Simulation summary

With r²SCAN, we obtain for Ba3Ag3AuIn2 (Cm) (-0.5% biaxial strain in the (100) plane) a volume of 30 Å³ per atom.
With SevenNet-0+D3(BJ) (machine-learned potential), we obtain for monoclinic C5H4Cl2OS2 (#15) a shear modulus (Hill average) of 5.60 GPa, a Young's modulus (Hill average) of 14.77 GPa and a Poisson's ratio (Hill average) of 0.318.
With PET-MAD-S 1.6 (machine-learned potential), we obtain for rhombohedral PdHgIn4 (#166) an energy relative to the P4/mmm order of 3.683 meV/atom.
With r²SCAN, we obtain for rocksaline MgWN2 (biaxially strained by +1% in the (0001) plane) a volume of 10 Å³ per atom.
With HSE06+D3(BJ), we obtain for trigonal HfTi4S10 (#164) a calculated smallest direct gap of 1.288 eV.
Calculations on orthorhombic VFe5 (#65) with N12 (remark: doubtful) yield a formation energy of -0.1 eV per atom.
Calculations on BaSrZr2O6 (R3m) (at 20 GPa) with PBEsol yield a lattice constant a of 5.688 Å, a lattice constant c of 13.93 Å, a density of 6.425 g/cm³ and a change in volume of -9.560 %.
Calculations on orthorhombic BaCaPb4 (#62) (biaxially strained by +4.5% in the (010) plane) with HSE06 yield a density of states within about 0.4 eV of the Fermi level of 0.457 states/eV per atom, an energy relative to the unstrained cell of 20.92 meV/atom and a mean in-plane stress, positive in tension of 1.823 GPa.
With LDA, we obtain for tetragonal YCoC (#131) a density of states within about 0.2 eV of the Fermi level of 0.781 states/eV per atom, a spin polarisation near the Fermi level of -17.55 % and a largest spin moment on one atom of 0.173 μB.
With HSE06, we obtain for rhombohedral GeSiC2 (#160) a calculated band gap of 0.0 eV.
With HSE06, we obtain for cubic BeZn3Se4 (#215) (under uniaxial strain of +3% in the [001] direction) a density of 4.981 g/cm³, a mean distance to the nearest neighbour of 2.349 Å, a shortest distance from Se to its first shell of neighbours of 2.278 Å, a longest distance from Se to its first shell of neighbours of 2.469 Å and a mean transverse strain of -1.000 %.
Calculations on tetragonal Fe4IrRhSi2 (#115) with r²SCAN yield a formation energy of -0.4 eV per atom.
Calculations on Sc2InN (R-3m) with r²SCAN yield a density of states within about 0.2 eV of the Fermi level of 0.495 states/eV per atom and a mean Fermi velocity of 4.737 10⁵ m/s.
With LDA, we obtain for hexagonal MgPd3 (#194) a density of states within about 0.2 eV of the Fermi level of 1.076 states/eV per atom.
Calculations on trigonal Tl2CrF6 (#164) with r²SCAN yield a lowest optical phonon at the zone centre (negative if imaginary) of 40.16 cm⁻¹.
Calculations on tetragonal Co2ZrSi2 (#139) with PBEsol+DMFT yield a largest lasting moment of a d shell in the paramagnet of 0.133 μB, a largest instantaneous moment of a d shell of 1.354 μB and a mass enhancement of the quasiparticles of 1.230.
Calculations on Rb2LaSbTe3S (Pm) with r2SCAN+D3(BJ)+SOC (remark: doubtful) yield an electron effective mass of 0.33 electron masses.
With r2SCAN+D3(BJ), we obtain for cubic C4H12Br4FeAs (#216) (under 2 GPa) a calculated band gap of 1.7 eV.
With rev-vdW-DF2, we obtain for SnPb7Se4Te4 (Pm) (-2.4% biaxial strain in the (010) plane, other dimensions held) an energy relative to the unstrained cell of 12.99 meV/atom and a mean in-plane stress, positive in tension of -2.888 GPa.
With MS-B86bl, we obtain for rhombohedral TiTa2SnC4 (#160) (remark: doubtful: it includes the strain energy of another functional's geometry) a formation energy of -0.1 eV per atom.
With PBEsol, we obtain for tetragonal Ti5WMn4 (#123) a bulk modulus of 201 GPa.
Calculations on tetragonal Pt6ZnSb (#123) (biaxially strained by -1.2% in the (001) plane) with r²SCAN yield a strain normal to the (001) plane of 1.509 %.
Calculations on tetragonal Ag5FBr4 (#139) with PET-MAD-S 1.6+D3(BJ) (machine-learned potential) yield a volume of 23 Å³ per atom.
Calculations on orthorhombic Mo3VS8 (#25) with rVV10 yield a calculated band gap of 0.0 eV.
Calculations on Nb2CoCu (I4/mmm) (+1.5% uniaxial strain along [110]) with r2SCAN+rVV10 yield a calculated band gap of 0.0 eV.
Calculations on Cr4VN3 (P63/mmc) with PET-OMat-S (machine-learned potential) yield a lowest optical phonon at the zone centre (negative if imaginary) of -105.2 cm⁻¹.
With HSE06, we obtain for monoclinic copper germanium sulfide a calculated smallest direct gap of 1.441 eV. Experimentally, it has a band gap of 1.59 eV (exciton photoluminescence).
Calculations on rhombohedral LaInS2 (#166) (biaxially strained by +3% in the (0001) plane) with HSE06 yield a volume of 30 Å³ per atom.
With PET-OMat-S (machine-learned potential), we obtain for RbCd4P2Bi (R-3m) a lowest optical phonon at the zone centre (negative if imaginary) of 27.55 cm⁻¹.
With MACE-MPA-0 (machine-learned potential), we obtain for M'-LuTaO4 (P2/c) a volume of 13 Å³ per atom. When it is measured, the volume is 11.92 Å³/atom (diffraction).
Calculations on orthorhombic Ba4SrPbN2Bi2 (#65) with r²SCAN yield a formation energy of -0.8 eV per atom.
Calculations on orthorhombic BeZnSeTe (#25) with HSE06 yield a calculated smallest direct gap of 2.338 eV.